DFT results

At the DFT (r2SCAN) level, Cu2IrNiSc4 in R-3m shows a bulk modulus of 118 GPa.
According to DFT (r2SCAN), La2RuAl3 in P63/mmc has a bulk modulus of 83 GPa.
According to r2SCAN+rVV10, AgSn3Te4 in I4/mmm has a bulk modulus of 52 GPa.
According to DFT (r2SCAN), GaAlP2O8 in C2 has a bulk modulus of 15 GPa. Experiment gives Al0.5Ga0.5PO4 (alloy, C2221) a bulk modulus of 19 GPa (synchrotron X-ray diffraction in a diamond anvil cell).